Computed values

| Compound | Symmetry | System | Method | Result | experiment |
|---|---|---|---|---|---|
| rhombohedral ordered PbS0.5Se0.5 | R-3m | - | rev-vdW-DF2 | computed smallest direct gap 0.378 eV | PbS0.5Se0.5 (alloy, Fm-3m): band gap 0.33 eV (300 K) |
| hexagonal LiTlGe (lithium thallium germanide) | P63mc | (10-10) surface plane, film thickness 3.9 Å | GGA-PBEsol | mean distance to the nearest neighbour 2.793 Å; distance between the film's outermost nuclei 3.982 Å; shortest distance between two atoms 2.718 Å | - |
| w-BN | - | (10-10) surface plane, film thickness 13.2 Å | WC | electron affinity 2.70 eV | BN (cubic, F-43m): electron affinity -0.3 eV |
| tetragonal ordered In0.75Ga0.25Te | I-42m | (100) surface plane, film thickness 4.1 Å | SevenNet-l3i5 (machine-learned potential) | surface energy 0.10 J/m2 | - |
| CaLi2 intermetallic | - | thin film exposing the (10-10) face, thickness of about 11 Å, with substitution of the outermost Ca by Y | GGA-PBEsol | computed band gap 0.00 eV | - |
| monoclinic Ga2AlAs3 (gallium aluminum arsenide) | Cm | neutral Ga antisite on the Al site, 30-atom simulation cell | GGA-PBE | computed gap between filled and empty levels 0.571 eV | - |
| hexagonal YGa2 intermetallic | P6/mmm | Sn atom occupying a Ga lattice site, 25% Sn doping | PW91 | density of states within about 0.4 eV of the Fermi level 0.356 states/eV per atom | - |
| hexagonal ordered W0.25Mo0.75N | P-6m2 | - | GGA-PBEsol | volume 9.9 Å³/atom | - |
| Ba3SrBi2 | Immm | (100) surface, 10.6 Å film | GGA-PBE | surface energy 0.33 J/m2 | - |
| rhombohedral K2HCl | R-3m | (11-20) surface plane, film thickness 6.4 Å | GGA-PBE | distance between the film's outermost nuclei 4.574 Å; shortest distance between two atoms 2.783 Å | - |
| K2O6BrCl | R3m | - | GGA-PBEsol | formation energy -0.78 eV/atom | - |
| rhombohedral ScRh3B (scandium rhodium boride) | R-3m | - | GGA-PBEsol | density of states within about 0.4 eV of the Fermi level 0.516 states/eV per atom | - |
| 3C-SiC | F-43m | (110) surface plane, H-terminated 15.4 Å slab | GGA-PBE | computed band gap 1.69 eV | bulk SiC (3C, F-43m): band gap 2.2 eV (298 K) |
| BeTiNi2 | P4/mmm | neutral Be-on-Ni antisite, 32-atom cell | GGA-PBEsol | density of states within about 0.4 eV of the Fermi level 0.686 states/eV per atom | - |
| Zr4CN | Cmmm | (010) surface, 3.8 Å film | GGA-PBE | density of states within about 0.2 eV of the Fermi level 0.948 states/eV per atom | - |
| rutile GeO2 | P42/mnm | neutral O-site vacancy, 24-atom supercell, Ge-rich conditions | r²SCAN | formation energy 2.38 eV | - |